DFT results

Within OFR2, Hf2TaTiN2 (Amm2) is found to have a density of states within about 0.2 eV of the Fermi level of 0.403 states/eV per atom.
PtSi4C4Sn (P3m1) (+1.5% biaxial strain parallel to (11-20)) was studied in MS2, where its density of states within about 0.2 eV of the Fermi level equals 0.153 states/eV per atom.
Within r2SCAN, Mn2CoGa (F-43m) (+1.2% biaxial strain parallel to (001)) is found to have a density of states within about 0.2 eV of the Fermi level of 0.265 states/eV per atom, a mean Fermi velocity of 6.399 10⁵ m/s, a spin polarisation near the Fermi level of 61.32 %, a largest spin moment on one atom of 3.678 μB, an energy relative to the unstrained cell of 0.975 meV/atom and a mean in-plane stress, positive in tension of 0.910 GPa.
Within optB88-vdW, HfTiAu (P4/nmm) is found to have a density of states within about 0.2 eV of the Fermi level of 0.448 states/eV per atom.
Within LDA+SOC, hexagonal Mn3Ge (P63/mmc) (+2.4% (0001) biaxial strain, out-of-plane dimension fixed) is found to have a density of states within about 0.2 eV of the Fermi level of 1.260 states/eV per atom, a largest spin moment on one atom of 2.861 μB and a largest orbital moment on one atom, in size of 0.010 μB. In experiments on unstrained Mn3Ge (hexagonal, breathing kagome, P63/mmc), the ordered moment is 2.2 μB (for Mn, 10 K, polarized neutron diffraction).
YZr3 (P4/mmm) was studied in AM05, where its density of states within about 0.2 eV of the Fermi level equals 1.532 states/eV per atom and its mean Fermi velocity equals 2.686 10⁵ m/s.
Within PBEsol, rock-salt gallium telluride (Fm-3m) (+2.25% (001) biaxial strain, out-of-plane dimension fixed) is found to have a density of states within about 0.2 eV of the Fermi level of 0.421 states/eV per atom, a mean Fermi velocity of 10.84 10⁵ m/s, an energy relative to the unstrained cell of 9.104 meV/atom and a mean in-plane stress, positive in tension of 2.686 GPa.
MgRhNi2C (P4/mmm) (on the lattice of MgCoNi2C) was studied in r2SCAN, where its density of states within about 0.2 eV of the Fermi level equals 0.377 states/eV per atom, its largest spin moment on one atom equals 0.000 μB, its Drude plasma energy (mean over directions) equals 3.910 eV, its Drude plasma energy (in the basal plane) equals 3.517 eV, its Drude plasma energy (along c) equals 4.597 eV and its resistivity times mean free path, ρλ (mean over directions) equals 14.65 10⁻¹⁶ Ω m².
Within PBEsol, ZrGeSb (P4/nmm) (+2% axial strain in the [001] direction) is found to have a density of states within about 0.2 eV of the Fermi level of 0.336 states/eV per atom, an energy relative to the unstrained cell of 4.842 meV/atom and a uniaxial stress, positive in tension of 3.626 GPa.
Within rSCAN, Nb2C (P-3m1) (-1.2% uniaxial strain along [0001]) is found to have a density of states within about 0.2 eV of the Fermi level of 0.370 states/eV per atom, a mean Fermi velocity of 3.312 10⁵ m/s, an energy relative to the unstrained cell of 2.561 meV/atom and a uniaxial stress, positive in tension of -4.817 GPa.
Within rSCAN, Ta2CdC (P63/mmc) is found to have a density of states within about 0.2 eV of the Fermi level of 0.281 states/eV per atom.
YTiAl4 (F-43m) was studied in HISS, where its density of states within about 0.2 eV of the Fermi level equals 0.324 states/eV per atom, its shear modulus (Hill average) equals 76.15 GPa, its Young's modulus (Hill average) equals 183.4 GPa, its elastic constant C11 equals 220.5 GPa, its elastic constant C12 equals 44.82 GPa and its elastic constant C44 equals 69.23 GPa.